When YPO4 (I41/amd) is measured, a = 6.885, c = 5.982 Å. Within r²SCAN+D4, xenotime YPO4 in I41/amd is found to have a lattice constant a of 6.882 Å and a lattice constant c of 6.017 Å.
Experiment gives Ag3VO4 (C2/c) a = 10.188, b = 4.975, c = 10.201 Å (single crystal, 153 K, single-crystal X-ray diffraction, on the paper's own axes). monoclinic Ag3VO4 (silver orthovanadate) in C2/c was studied in LAK, where its lattice constant a equals 10.752 Å, its lattice constant b equals 5.007 Å, its lattice constant c equals 10.377 Å and its cell angle β equals 117.11 degrees.
monoclinic KCu4AsS4 in P2_1 was studied in PBEsol, where its lattice constant a equals 6.420 Å, its lattice constant b equals 6.310 Å, its lattice constant c equals 9.430 Å and its cell angle β equals 102.21 degrees.
As measured, CaSiN2 (Pbca) has a = 5.123, b = 10.207, c = 14.823 Å (150 K, diffraction, on the paper's own axes). CaSiN2 in Pbca was studied in AM05, where its lattice constant a equals 5.115 Å, its lattice constant b equals 10.177 Å and its lattice constant c equals 14.784 Å.
Experimentally, SrB4O7 (Pmn21) has a = 10.724, b = 4.447, c = 4.239 Å (diffraction, on the paper's own axes). Within BLYP, orthorhombic SrB4O7 (strontium tetraborate) in Pmn2_1 is found to have a lattice constant a of 10.922 Å, a lattice constant b of 4.506 Å and a lattice constant c of 4.317 Å.
Within B3LYP, monoclinic Na2Zn3(SeO3)4 in C2/c is found to have a lattice constant a of 12.736 Å, a lattice constant b of 6.787 Å, a lattice constant c of 14.937 Å and a cell angle β of 89.83 degrees.
When Cs2CdGe3S8 (P212121) is measured, a = 7.419, b = 12.51, c = 17.084 Å (293 K, diffraction, on the paper's own axes). Within BEEF-vdW, orthorhombic Cs2CdGe3S8 in P2_12_12_1 is found to have a lattice constant a of 7.618 Å, a lattice constant b of 13.367 Å and a lattice constant c of 17.500 Å.
In experiments on Zr2Co (I4/mcm), a = 6.36, c = 5.514 Å (303 K, powder XRD). tetragonal Zr2Co in I4/mcm was studied in PBE0, where its lattice constant a equals 6.350 Å and its lattice constant c equals 5.772 Å.
When Th3N4 (R-3m) is measured, a = 3.87, c = 27.39 Å (hexagonal). Within PBE, rhombohedral Th3N4 (thorium(IV) nitride) in R-3m is found to have a lattice constant a of 3.881 Å and a lattice constant c of 27.496 Å.
Ti3O5(OH)2 in C2/m was studied in vdW-DF3-opt2, where its lattice constant a equals 15.915 Å, its lattice constant b equals 3.736 Å, its lattice constant c equals 9.436 Å and its cell angle β equals 98.61 degrees.
monoclinic CuCd(SeO3)2 in P2_1/c was studied in BLYP (remark: it relaxed far from the starting structure), where its lattice constant a equals 7.372 Å, its lattice constant b equals 12.613 Å, its lattice constant c equals 7.586 Å and its cell angle β equals 96.52 degrees.
In the lab, Cs5P5Se12 (P-4) shows a = 13.968, c = 7.546 Å (292 K, diffraction). tetragonal Cs5P5Se12 in P-4 was studied in SCAN, where its lattice constant a equals 14.108 Å and its lattice constant c equals 7.596 Å.
When LaOBr (P4/nmm) is measured, a = 4.159, c = 7.392 Å. tetragonal LaOBr (lanthanum oxybromide) in P4/nmm was studied in r²SCAN0, where its lattice constant a equals 4.130 Å and its lattice constant c equals 7.630 Å.
Experiment gives RbFeMo2O8 (P-3m1) a = 5.69, c = 7.48 Å. trigonal RbFeMo2O8 (rubidium iron molybdate) in P-3m1 was studied in PBE+U, where its lattice constant a equals 5.765 Å and its lattice constant c equals 7.800 Å.
ZrPt in Cmcm was studied in r²SCAN, where its lattice constant a equals 3.443 Å, its lattice constant b equals 10.398 Å and its lattice constant c equals 4.276 Å.
Experimentally, Er (P63/mmc) has a = 3.559 Å. hcp erbium metal was studied in optB86b-vdW, where its lattice constant a equals 3.534 Å and its lattice constant c equals 5.481 Å.
Experimentally, ZrNiSn (F-43m) has a = 6.113 Å (high-resolution synchrotron powder diffraction). Within rVV10, half-Heusler zirconium nickel tin in F-43m is found to have a lattice constant a of 6.192 Å.
triclinic KSbSe2 in P-1 was studied in MS2 (remark: it relaxed far from the starting structure), where its lattice constant a equals 6.561 Å, its lattice constant b equals 6.530 Å, its lattice constant c equals 12.393 Å, its cell angle α equals 90.55 degrees, its cell angle β equals 97.92 degrees and its cell angle γ equals 90.44 degrees.
As measured, CsErZnSe3 (Cmcm) has a = 4.117, b = 15.816, c = 10.857 Å (153 K, diffraction, on the paper's own axes). CsErZnSe3 in Cmcm was studied in PBE, where its lattice constant a equals 4.156 Å, its lattice constant b equals 16.272 Å and its lattice constant c equals 10.934 Å.
In the lab, Nb3Ir (Pm-3n) shows a = 5.136 Å (Cr3Si type (A15)). A15 Nb3Ir was studied in optB86b-vdW, where its lattice constant a equals 5.137 Å.
Experimentally, Ba4Ge3S9Cl2 (P63) has a = 9.82, c = 12.054 Å (hexagonal). hexagonal Ba4Ge3S9Cl2 in P6_3 was studied in r²SCAN, where its lattice constant a equals 9.925 Å and its lattice constant c equals 12.201 Å.
In experiments on Hf (P63/mmc), a = 3.197, c = 5.057 Å (alpha, close-packed hexagonal). Within BLYP, alpha-hafnium is found to have a lattice constant a of 3.233 Å and a lattice constant c of 5.107 Å.
In experiments on CaSe (Fm-3m), a = 5.91 Å (rocksalt). rock-salt CaSe in Fm-3m was studied in PBEsol, where its lattice constant a equals 5.866 Å.
When ZnTe (F-43m) is measured, a = 6.09 Å (zincblende, 300 K). Within optB88-vdW, ZnTe in F-43m is found to have a lattice constant a of 6.166 Å.
Experiment gives ScPd (Pm-3m) a = 3.282 Å (CsCl type). cubic ScPd in Pm-3m was studied in r²SCAN, where its lattice constant a equals 3.299 Å.
Experimentally, BaCrO4 (Pnma) has a = 9.103, b = 5.526, c = 7.337 Å (diffraction, on the paper's own axes). Within revPBE, orthorhombic BaCrO4 (barium chromate) in Pnma is found to have a lattice constant a of 9.207 Å, a lattice constant b of 5.843 Å and a lattice constant c of 7.527 Å.
Measurements on FeBr2 (P-3m1) find a = 3.74, c = 6.171 Å (hexagonal). trigonal FeBr2 (ferrous bromide) in P-3m1 was studied in PBE, where its lattice constant a equals 3.732 Å and its lattice constant c equals 7.245 Å.
As measured, PtS2 (P-3m1) has a = 3.537 Å (CdI2 type). Within optB88-vdW, 1T-platinum(IV) sulfide in P-3m1 is found to have a lattice constant a of 3.598 Å and a lattice constant c of 5.077 Å.
In experiments on Rb2CuVS4 (Fddd), a = 5.448, b = 13.31, c = 23.431 Å (X-ray diffraction, on the paper's own axes). Within PBE+U, orthorhombic Rb2CuVS4 in Fddd is found to have a lattice constant a of 5.473 Å, a lattice constant b of 13.673 Å and a lattice constant c of 23.991 Å.
As measured, Zr2Ag (I4/mmm) has a = 3.253 Å (C11b). tetragonal Zr2Ag in I4/mmm was studied in rev-vdW-DF2, where its lattice constant a equals 3.236 Å and its lattice constant c equals 12.029 Å.
Experimentally, AgBr (Fm-3m) has a = 5.76 Å. rock-salt silver(I) bromide in Fm-3m was studied in r²SCAN-L, where its lattice constant a equals 5.817 Å.
In experiments on BaWO4 (I41/a), a = 5.614, c = 12.715 Å (tetragonal). scheelite-type barium tungstate in I4_1/a was studied in optB86b-vdW, where its lattice constant a equals 5.628 Å and its lattice constant c equals 12.670 Å.